Simulation summary

alpha-GeSe, r2SCAN+rVV10 optimized structure | HSE06 with spin-orbit coupling | computed energy gap 1.33 eV; vs observed: band gap = 1.2 eV (optical)
HfAg (space group P4/nmm) | LDA | volume 18.2 Å³/atom
zincblende ZnSe (space group F-43m) | RPBE | E_form -0.69 eV/atom; vs observed: formation enthalpy = -163 kJ/mol, or -0.8447 eV/atom (298 K)
fluorite EuF2 | revPBE+D3 | elastic stiffness constant C33 107 GPa | elastic stiffness constant C44 25.0 GPa | elastic stiffness constant C66 25.0 GPa; vs observed: C44 = 29.9 GPa (fluorite, single crystal, 300 K, ultrasonic)